Within DFT-PBEsol, InScCu2O2Te2 (P4mm) (at 15 GPa) is found to have a volume of 14.9 Å³/atom.
Mg3HgSe4 (R-3m) was studied in DFT-r2SCAN (remark: doubtful), where its static permittivity equals 30.2.
HSbS2 (C2/m) (+1.6% biaxial strain parallel to (010)) was studied in HSE06+D3(BJ), where its lowest optical phonon at the zone centre (negative if imaginary) equals -45.87 cm⁻¹.
Within HSE06+BSE, KIF6 (R-3) is found to have a binding energy of the lowest direct exciton of 2.126 eV, an energy of the lowest bright exciton of 2.870 eV and a refractive index at 589 nm with excitons of 1.794.
Within DFT-HSE06, Mg3Te2S (Cc) is found to have a calculated band gap of 3.17 eV.
NiFeZrSi2 (I-4m2) was studied in r2SCAN+rVV10, where its energy of formation equals -0.68 eV/atom.
silver sulfide (Ag2S) (P2_12_12_1) was studied in SOGGA, where its volume equals 17.1 Å³/atom. Experiment gives Ag2S (P21/c) a volume of 18.90 Å³/atom (diffraction).
Sn2LiNaBr6 (R3) was studied in r2SCAN+D3(BJ)-ATM (remark: without LO-TO splitting), where its top optical phonon equals 221 cm-1.
TeAsBr (P3m1) was studied in r2SCAN+D4, where its volume equals 28.9 Å³/atom.
PdSr3Ba (Pm-3m) was studied in DFT-PBEsol (remark: without LO-TO splitting), where its top optical phonon equals 132 cm-1.
Within DFT-r2SCAN, beta-AuTi3 (Pm-3n) is found to have a volume of 16.5 Å³/atom. In the lab, AuTi3 (Pm-3n) shows a volume of 16.54 Å³/atom (diffraction).
niobium gallium carbide MAX phase (+1.5% biaxial strain parallel to (0001), zero out-of-plane strain) was studied in DFT-HSE06, where its lowest optical phonon at the zone centre (negative if imaginary) equals 80.62 cm⁻¹.
Within DFT-HSE06, SnNa2H6 (Fm-3m) is found to have a calculated band gap of 1.44 eV.
bromine (Br) (I4/m) was studied in CHGNet 0.3.0+D3(BJ) (machine-learned potential) (remark: doubtful: it relaxed to a cell whose proportions differ from the given one's by over 8%), where its volume equals 33.8 Å³/atom. Experiment gives Br (Cmce) a volume of 32.99 Å³/atom (170 K, diffraction).
Ca3SSe2 (Immm) was studied in PET-OMat-S (machine-learned potential), where its energy of formation equals -2.06 eV/atom.
BaMg2As2O8 (R-3) (at 4.5 GPa) was studied in r2SCAN+D4, where its calculated band gap equals 4.59 eV.
Within rev-vdW-DF2, AuCuTlRbI4 (C2) is found to have a bulk modulus of 12 GPa.
Within DFT-PBEsol, Pb6STe5 (P-3m1) is found to have an energy of formation of -0.40 eV/atom.
Within DFT-PBEsol, Sc2PSb (P4/mmm) is found to have a density of 4.712 g/cm³, a mean distance to the nearest neighbour of 2.775 Å, a lattice constant a of 3.924 Å, a lattice constant c of 5.552 Å and a mean distance from the Sc site to its 6 nearest neighbours of 2.775 Å.
Within PET-MAD-S 1.6 (machine-learned potential), YGaAl2N4 (P-42m) is found to have an elastic constant C44 of 92.73 GPa, a Poisson's ratio (Hill average) of 0.318, a longitudinal speed of sound in a polycrystal of 7.705 km/s, a transverse speed of sound in a polycrystal of 3.978 km/s and an elastic Debye temperature of 572.6 K.
Within DFT-PBEsol, Ag2BaSb4 (Fddd) is found to have a density of states within about 0.4 eV of the Fermi level of 0.256 states/eV per atom.
Within PET-OMat-S (machine-learned potential), half-Heusler PdTiGe is found to have a bulk modulus of 135 GPa.
Within r2SCAN+rVV10, TiAs2O6ClF (P3) (remark: doubtful) is found to have a mean electron mass of 2.25 m_e.
SnAg2Ba (R-3m) was studied in DFT-PBEsol, where its lowest optical phonon at the zone centre (negative if imaginary) equals 36.89 cm⁻¹, its resistivity from phonons at 300 K (in the basal plane) equals 28.04 μΩ cm, its resistivity from phonons at 300 K (along c) equals 111.6 μΩ cm, its electron-phonon coupling constant λ equals 0.603 and its electrons' mean free path at 300 K equals 5.956 nm.